A (101) slab of Ga4Cr2Sc (space group I4/mmm) (11.8 Å thick film) was studied in SOGGA (remark: doubtful), where its net spin moment equals 0.28 Bohr magnetons per atom.

Cu at the Mg position (site 1 of 3) in Mg3K2SiP4 (space group C2) (1-in-9 replacement) was studied in PET-MAD-S 1.6+D3(BJ) (machine-learned potential), where its energy of substitution equals 1.62 eV.

Within HISS, a (010) slab of BiCaO3 (space group P2_1/c) (6.0 Å thick film) is found to have a calculated direct gap E_g,dir of 2.834 eV.

A (001) slab of Ru4YP2 (space group P4_2/mnm) (9.4 Å thick film) was studied in HSE12s, where its electronic DOS in a window of about ±0.2 eV centered on the Fermi energy equals 0.713 states/eV per atom.

Within HISS, a (010) slab of zinc metastannate (space group Pnc2) (3.9 Å thick film) is found to have a calculated E_gap of 3.14 eV. When bulk ZnSnO3 (R-3) is measured, the optical gap is 3.7 eV (at an unstated temperature, by optical absorption).

AlGa2PtLa (space group Imm2) was studied in rev-vdW-DF2, where its calculated E_gap equals 0.00 eV.

Within HSEsol, a (010) slab of CdBe2Se3 (space group Fdd2) (5.8 Å thick film) is found to have a calculated E_gap of 3.08 eV.

Within DFT (PBEsol), Ca at the Ba position in MnYBaS4 (space group P2_1/m) (1-in-4 replacement) is found to have an energy of substitution of 0.75 eV.

Within optB88-vdW, Sc at the Hf position (15-fold site) in Pd4TiHf2As4 (space group P1) (1-in-6 replacement) is found to have a calculated energy separation between the highest filled and lowest empty states of 0.000 eV.

Within rMS-RPBEl, In4ScY3 (space group P4/mmm) is found to have an electronic DOS in a window of about ±0.2 eV centered on the Fermi energy of 0.560 states/eV per atom.

Within HSE06 hybrid DFT, the (11-20) surface of Rb2NaAs (space group P63/mmc) (10.8 Å film) is found to have an ionization potential (IP) of 2.78 eV.

InSnSbTe4 (space group R3m) was studied in mBEEF, where its calculated E_gap equals 0.00 eV.

Within OFR2, Al8LaMg3 (space group P3) is found to have an electronic DOS in a window of about ±0.4 eV centered on the Fermi energy of 0.424 states/eV per atom.

Within PET-OMat-S (machine-learned potential), Cd at the Cu position in Cu2AgCl4 (space group P-42m) (1-in-8 replacement) is found to have an energy of substitution of -1.47 eV.

Within r2SCAN+D3(BJ), V substituting for Te in Bi2TeO5 (space group Aem2) (1 in 4) is found to have an a of 11.17 angstrom, a unit-cell edge length b of 16.65 angstrom, a cell length c of 5.474 angstrom, an average bond length at the dopant site (3 nearest neighbors) of 1.752 angstrom and a ΔV_atom/V_atom of -2.907 %.

Within HSE12s, a (100) slab of HfYSb (space group P4/nmm) (8.5 Å thick film) is found to have a work function Φ of 3.72 eV.

Within vdW-DF, indium antimonide is found to have a calculated energy separation between the highest filled and lowest empty states of 0.000 eV.

Within r2SCAN meta-GGA, a neutral In vacancy (site 3 of 3) in a sheet of GaIn7Se8 (supercell of 32 atoms) is found to have a thickness between the outermost atoms of 5.928 angstrom, a mean outward displacement of first-shell atoms from the defect site of -0.611 angstrom and a largest displacement magnitude among host-lattice atoms of 1.169 angstrom.

Within DFT (PBEsol), a neutral Ag vacancy in Tl2AgPdCl6 (space group Fm-3m) (40-atom supercell, referenced to the pure elements) is found to have a defect formation enthalpy ΔH_f of 0.21 eV.

AlCsSe2 (space group Ama2) was studied in r2SCAN0, where its calculated widest band gap in the vicinity of the Fermi level equals 4.663 eV and its calculated energy separation between the highest filled and lowest empty states equals 4.663 eV.

Within DFT (PBEsol), Pb at the Ru position in RuLaBa2O6 (space group R-3) (1-in-4 replacement) (remark: not the ground state) is found to have an energy of substitution of 1.46 eV.

A 2D sheet of hafnium disulfide (space group R-3m) (3 layers thick) was studied in HSE12, where its CBM effective mass equals 0.42 m0.

Within r2SCAN+SOC, a neutral Cu vacancy in AlCuSeTe (space group I2_12_12_1) (32-atom supercell, referenced to the pure elements) (remark: doubtful: it includes the strain energy of another functional's geometry) is found to have a defect formation enthalpy ΔH_f of 0.32 eV.

Within AM05, PtCuAl3 (space group P3m1) is found to have a calculated E_gap of 0.00 eV.